## KTl$_3$CO$_3$Cl$_2$ (#6)
r2SCAN+rVV10 results
density: 5.93 g/cc
cohesion energy: 4.11 eV/atom

## ScNaSe$_2$ (#11)
DFT (r2SCAN) results
density: 4.09 g/cc
energy relative to the most stable decomposition products: 22 meV/atom
cohesion energy: 4.36 eV/atom

## AgCu$_3$Ho$_2$Si$_4$ (#115)
DFT (r2SCAN) results
density: 7.64 g/cc
density of states at the Fermi energy: 0.19 per eV per atom

## YbOBr (P4/nmm)
r2SCAN+rVV10 results
volume per atom: 19 Å³ per atom
measured: volume = 19.84 Å³/atom (diffraction)

## Fe$_4$NaS$_4$ (#1), element: Fe
PET-OMat, harmonic (on a structure that the potential relaxed and DFT didn't) results
minimum optical mode frequency at Γ from a machine-learning force field (MLFF, imaginary modes negative): 72 cm-1
ω$_{max}$(Γ) (MLIP, no LO-TO splitting): 402 cm-1
phonon ω$_{min}$ over cell-doubling q (ML potential, < 0 if imaginary): 7 cm-1
imaginary soft-mode frequency from an ML potential (most negative value, 0 if none): 0 cm-1
highest phonon wavenumber calculated with a machine-learning force field: 414 cm-1
first moment of the normalised phonon DOS from a machine-learned potential: 259 cm-1

## Sn$_3$Pt$_3$Lu$_2$ (#193)
DFT (r2SCAN) results
density: 12.32 g/cc
energy relative to the most stable decomposition products: 118 meV/atom
cohesion energy: 5.32 eV/atom
density of states at the Fermi energy: 0.35 per eV per atom

## InRu$_2$Gd$_2$ (#71)
DFT (r2SCAN) results
maximum on-site magnetic moment: 7.12 μ_B
saturation magnetisation μ_0M_s: 1.52 T
Fermi-level spin polarization magnitude: 16 %

## NaSbTe$_2$ (#166)
hybrid DFT (HSE06) results
calculated band gap E$_g$: 1.1 eV
measured: NaSbTe2 (alloy, Fm-3m): band gap = 0.47 eV

## ordered Ta$_{0.5}$Nb$_{0.5}$B (#38)
DFT-PBE results
formation energy: -0.8 eV/atom

## Mg$_4$K$_3$Se$_4$Br$_3$ (#36)
r2SCANh results
calculated band gap E$_g$: 3.9 eV

## Ta3Ni3BP2 (P-6)
DFT (r2SCAN) results
volume per atom: 12 Å³ per atom

## Al$_2$Si$_3$O$_8$F$_2$ (#8)
DFT (r2SCAN) results
density: 2.64 g/cc
energy relative to the most stable decomposition products: 72 meV/atom
cohesion energy: 6.24 eV/atom

## CsBO$_2$ (#36)
r2SCAN+rVV10 results
volume per atom: 18 Å³ per atom
measured: CsBO2 (R-3c): volume = 18.71 Å³/atom (diffraction)

## LiCs$_2$Cl$_3$ (#63)
r2SCAN+rVV10 results
formation energy: -2.3 eV/atom

## Au$_2$LiP (#141)
r2SCAN+rVV10 results
density: 9.10 g/cc
energy relative to the most stable decomposition products: -24 meV/atom
cohesion energy: 3.59 eV/atom

## LaOF (#129)
hybrid DFT (HSE06) results
calculated band gap E$_g$: 6.1 eV

## PdThGe (#194)
the learned potential PET-MAD, at its own relaxed structure and not DFT's results
atomic volume predicted by a machine-learning interatomic potential: 21.58 Å³ per atom
formation energy calculated with a machine-learned force field (MLFF): -1.017 eV/atom
machine-learning force field (MLFF) energy above rival phases: -100 meV/atom

## Sn$_2$Pt$_2$Sc (#164)
DFT (r2SCAN) results
formation energy: -0.8 eV/atom

## NiLi$_2$Si (#216)
DFT-PBE results
volume per atom: 12 Å³ per atom

## CoTc$_2$B$_2$ (#71)
DFT (r2SCAN) results
formation energy: -0.3 eV/atom

## Mn$_2$BaKO$_5$ (#71)
DFT (r2SCAN) results
formation energy: -2.2 eV/atom

## TiSi$_2$O$_6$ (#139)
DFT-PBE results
density: 1.60 g/cc
energy relative to the most stable decomposition products: 22 meV/atom
cohesion energy: 6.54 eV/atom

## AlCuNi$_3$Y (#10)
DFT (r2SCAN) results
formation energy: -0.4 eV/atom

## KFe(SO4)2 (C2/m)
DFT (r2SCAN) results
total magnetic moment per atom: 0.0 μ_B/atom

## LiNaTe (#189)
HSEsol results
total magnetic moment per atom: 0.0 μ_B/atom

## filled skutterudite Fe$_4$LaP$_{12}$
DFT (r2SCAN) results
volume per atom: 14 Å³ per atom
measured: volume = 14.13 Å³/atom (diffraction)

## TlAg2BaTe4 (I4mm)
r2SCAN+rVV10 results
calculated band gap E$_g$: 0.0 eV

## UMgSr$_2$O$_6$ (#87)
DFT-PBE results
total magnetic moment per atom: 0.0 μ_B/atom

## VN (#194), spin polarization neglected
DFT (r2SCAN) results
volume per atom: 9 Å³ per atom
measured: VN (Fm-3m): volume = 8.82 Å³/atom (293 K, diffraction)

## CaHfSiO5 (P-1)
DFT-PBE results
volume per atom: 13 Å³ per atom

## Zn$_4$RbP$_3$ (#123)
DFT (r2SCAN) results
density: 4.43 g/cc
energy relative to the most stable decomposition products: -19 meV/atom
cohesion energy: 2.51 eV/atom

## LaNaSe$_2$ (#227)
DFT-PBE results
total magnetic moment per atom: 0.0 μ_B/atom